In experiments on ZnTe (F-43m), the volume is 28.22 Å³/atom (diffraction). r2SCAN gives sphalerite zinc telluride a mean atomic volume of 28.6 Å³/atom.
HSE06 predicts that Ba2SiSe5 in Cm has a mean atomic volume of 31.0 Å³/atom.
In the lab, unstrained BAs (F-43m) shows a volume of 13.63 Å³/atom (diffraction). HSE06 predicts that cubic BAs in F-43m (-3% uniaxial strain along [001]) has a mean atomic volume of 13.3 Å³/atom.
MS1 gives In2B2AsSb3 in P-4m2 a mean atomic volume of 24.4 Å³/atom.
Measurements on S (R-3) at ambient pressure find a volume of 23.56 Å³/atom (183 K, diffraction). rVV10 gives rhombohedral sulfur (external pressure of 2 GPa) a mean atomic volume of 21.1 Å³/atom.
HSE06 gives ScAuAg in I4mm (-1% uniaxial strain parallel to [110]) a mean atomic volume of 18.4 Å³/atom.
HSE06 predicts that Al7P2As3Sb2 in R3m has a mean atomic volume of 23.9 Å³/atom.
PBEsol predicts that Sn3Ge3S2Se2Te2 in Cm has a mean atomic volume of 25.0 Å³/atom.
r2SCAN gives TaMo5 in P2/m (-2% uniaxial strain parallel to [100]) a mean atomic volume of 15.9 Å³/atom.
PBEsol gives Pb2SeTe in Pmmn a mean atomic volume of 30.9 Å³/atom.
vdW-DF3-opt2 predicts that Al4P3Sb in Amm2 (-1% uniaxial strain parallel to [100]) has a mean atomic volume of 22.6 Å³/atom.
In the lab, Cu2CdSiS4 (Pmn21) shows a volume of 19.24 Å³/atom (diffraction). PBEsol predicts that Cu2CdSiS4 in I-42m has a mean atomic volume of 18.7 Å³/atom.
PBEsol gives Rb2AcBiS4 in P2/m (external pressure of 4 GPa) a mean atomic volume of 27.5 Å³/atom.
r2SCAN predicts that Sr2IrO3 in Immm has a mean atomic volume of 15.1 Å³/atom.
HSEsol predicts that MgCu2SnTe3Se in Cm has a mean atomic volume of 27.7 Å³/atom.
Experiment gives SO2 (Aea2) at ambient pressure a volume of 18.45 Å³/atom (143 K, diffraction). rev-vdW-DF2 gives SO2 in Aea2 (at 2 GPa) a mean atomic volume of 15.7 Å³/atom.
PET-OMAD-S (machine-learned potential) predicts that Sr6ZrSe8 in Fm-3m has a mean atomic volume of 30.6 Å³/atom.
r2SCAN+rVV10 predicts that ThCr2Si2-type SrCo2Si2 in I4/mmm has a mean atomic volume of 16.3 Å³/atom.
OFR2 gives MoRuAg in I4mm a mean atomic volume of 15.5 Å³/atom.
r2SCAN gives HgSc2Se4 in P-42m a mean atomic volume of 29.7 Å³/atom.
MS1 gives Sn3Pb3Si2 in P3m1 (+1% (0001) biaxial strain) a mean atomic volume of 33.5 Å³/atom.
PBEsol predicts that BeGeAs2 in I-42d has a mean atomic volume of 19.6 Å³/atom.
HISS+SOC predicts that Ba2SrZn in Cmm2 has a mean atomic volume of 48.6 Å³/atom.
BEEF-vdW predicts that PdAuIn2 in Fm-3m has a mean atomic volume of 20.0 Å³/atom.